Simulation summary

tetragonal Zr2GeSbTe2 [P-4m2, No. 115]
functional: rev-vdW-DF2
min. optical phonon freq. at Γ (imag. as negative): 80.05 cm-1
reflectance (589 nm): 51.53 %
index of refraction n for 589 nm light: 4.146
extinction coefficient κ (λ = 589 nm): 2.781
index of refraction n for 193 nm light: 1.233
extinction coefficient κ (λ = 193 nm): 2.414

tetragonal Ce2FeNiN (cerium iron nickel nitride) [P4/mmm, No. 123]
functional: r2SCAN
volume per atom: 17.3 Å^3/atom

trigonal In6N5As [P31m, No. 157], -1.6% uniaxial strain along [11-20]
functional: PBEsol
energy difference ΔE with respect to the unstrained lattice: 1.740 meV atom⁻¹
σ (uniaxial, tension positive): -1.981 GPa

triclinic C36H30S6 [P-1, No. 2]
functional: r2SCAN+D3(BJ)
computed smallest valence-to-conduction band gap at the same k-point: 1.238 eV

orthorhombic LaSc3Se6 (lanthanum scandium selenide) [Imm2, No. 44]
functional: r2SCAN
volume per atom: 25.8 Å^3/atom

hexagonal Ti3GaN2 (titanium gallium nitride) [P6_3/mmc, No. 194], at 5 GPa
functional: MGGAC
computed energy gap: 0.00 eV

MoTiSe4 [Cmmm]
functional: r2SCAN
enthalpy of formation: -0.70 eV per atom

hexagonal ZrFe2Sb (zirconium iron antimonide) [P6_3/mmc, No. 194]
functional: HSE06
remark: not the ground state
net magnetization: 1.16 μB/atom

orthorhombic TaW2 intermetallic [Cmmm, No. 65]
functional: PBEsol
volume per atom: 16.2 Å^3/atom

Co2Ir2NiAg [Amm2], spins 120° spiral
functional: LDA
net magnetization: 0.00 μB/atom

tetragonal Cr4BC [P4/mbm, No. 127]
functional: vdW-DF2
electronic density of states near the Fermi level (within about 0.4 eV): 0.852 states/eV per atom

tetragonal Ba2Au4Zn3Ga intermetallic [P-4m2, No. 115]
functional: PBEsol
volume per atom: 22.0 Å^3/atom

rhombohedral NiTiO3 (nickel titanium trioxide) [R32, No. 155], R32 order with 12% unlike pairs
functional: r2SCAN
maximum site-projected spin moment: 1.641 Bohr magnetons
E_rel (reference: R32 ordering, 88% unlike pairs): 81.82 meV atom⁻¹
measured: NiTiO3 (R-3): ordered moment 2.25 μB (for Ni)

trigonal La3In2Ga intermetallic [P-3m1, No. 164], +1.6% biaxial strain in the (11-20) plane, other dimensions held
functional: LDA
electronic density of states near the Fermi level (within about 0.2 eV): 0.598 states/eV per atom

hexagonal Ti4InGeN2 [P-6m2, No. 187]
functional: r2SCAN
enthalpy of formation: -1.27 eV per atom

Zr2Fe2Cu [C2/c]
functional: PET-OMat-S (machine-learned potential)
min. optical phonon freq. at Γ (imag. as negative): 85.83 cm-1